DFT results

orthorhombic FePt in Amm2, no. 38
functional: r2SCAN
ΔH_f: -0.24 eV atom⁻¹
expt.: FePt (P4/mmm): formation enthalpy = -45.9 kJ/mol (give or take 0.02)

Ta5MoCN5 in P3m1
functional: r2SCAN+SOC
ΔH_f: -1.01 eV atom⁻¹

orthorhombic Al3GaN2AsSb in Pmm2, no. 25
functional: PET-MAD-S 1.6 (machine-learned potential)
ΔH_f: -0.51 eV atom⁻¹

monoclinic MgZn2STeSe in C2, no. 5
functional: PET-MAD-S 1.6 (machine-learned potential)
ΔH_f: -0.99 eV atom⁻¹

tetragonal KAgPo in P4/nmm, no. 129
functional: PBEsol+D3(BJ)-ATM+SOC
ΔH_f: -0.39 eV atom⁻¹

tetragonal Ga3BP4 in P-4m2, no. 115
functional: MACE-MPA-0+D3(BJ) (machine-learned potential)
ΔH_f: -0.25 eV atom⁻¹

rhombohedral Cs2RbMg3H9 in R-3m, no. 166
functional: MACE-MPA-0 (machine-learned potential)
ΔH_f: -0.31 eV atom⁻¹

tetragonal MgHg2ZnS4 in I-42m, no. 121
functional: PBEsol
ΔH_f: -0.65 eV atom⁻¹

monoclinic Zn3SO2 in Pm, no. 6
functional: MACE-MPA-0 (machine-learned potential)
ΔH_f: -1.23 eV atom⁻¹

hexagonal Mg2Si in P-62m, no. 189
functional: rSCAN
remark: doubtful: it includes the strain energy of another functional's geometry
ΔH_f: -0.13 eV atom⁻¹
expt.: Mg2Si (Fm-3m): formation enthalpy = -67 kJ/mol

tetragonal In2Al3P5 in I-4m2, no. 119
functional: PET-OMAD-S (machine-learned potential)
ΔH_f: -0.41 eV atom⁻¹

InGa5Al2As8 in R3m
functional: PBEsol
ΔH_f: -0.32 eV atom⁻¹

cubic Ba3InO in Pm-3m, no. 221
functional: rSCAN
remark: doubtful: it includes the strain energy of another functional's geometry
ΔH_f: -1.40 eV atom⁻¹

monoclinic Li2In2STe3 in C2, no. 5
functional: HSE06
remark: doubtful: it includes the strain energy of another functional's geometry
ΔH_f: -0.83 eV atom⁻¹

tetragonal YZrZnCd in I4/mmm, no. 139
functional: MS-PBEl
ΔH_f: -0.26 eV atom⁻¹

tetragonal Na2ZnSiTe4 in I-4, no. 82
functional: r2SCAN+rVV10
ΔH_f: -0.59 eV atom⁻¹

cubic NaCaP in F-43m, no. 216
functional: mBEEF
ΔH_f: -0.98 eV atom⁻¹

rhombohedral Ti2V3Ni in R-3m, no. 166
functional: RPA@r2SCAN
ΔH_f: -0.11 eV atom⁻¹

orthorhombic HgZn2Sn2Te5 in Imm2, no. 44
functional: HSE06
ΔH_f: -0.22 eV atom⁻¹

tetragonal ZrTiPd in P4/nmm, no. 129
functional: PBEsol
ΔH_f: -0.46 eV atom⁻¹

orthorhombic Al3P2As in Imm2, no. 44
functional: PBEsol
ΔH_f: -0.53 eV atom⁻¹

tetragonal V3Mo2 in I4/mmm, no. 139
functional: PET-OMAD-S (machine-learned potential)
ΔH_f: -0.11 eV atom⁻¹

In2AlGaP2Sb2 in Pm
functional: SG4
ΔH_f: -0.10 eV atom⁻¹

rhombohedral SrNbO2 in R-3m, no. 166
functional: vdW-DF-C09
ΔH_f: -2.35 eV atom⁻¹

Mn2OsSn in F-43m
functional: r2SCAN
ΔH_f: 0.03 eV atom⁻¹

tetragonal GaAlN2 in I-42d, no. 122
functional: r2SCAN
ΔH_f: -1.17 eV atom⁻¹

tetragonal LaCu2SnGe in I4mm, no. 107
functional: r2SCAN+SOC
ΔH_f: -0.53 eV atom⁻¹

orthorhombic HgZn2Te3 in Imm2, no. 44
functional: PET-OMAD-S+D3(BJ) (machine-learned potential)
ΔH_f: -0.22 eV atom⁻¹

rhombohedral Mg4ZnSe5 in R3m, no. 160
functional: PBEsol
ΔH_f: -1.09 eV atom⁻¹

CaSb2S4 in R-3m
functional: PBEsol+D3
ΔH_f: -0.93 eV atom⁻¹

trigonal Ag2GaInO4 in P-3m1, no. 164
functional: PBEsol
ΔH_f: -1.17 eV atom⁻¹

cubic Sc3Sb in Pm-3n, no. 223
functional: PBEsol
ΔH_f: -0.52 eV atom⁻¹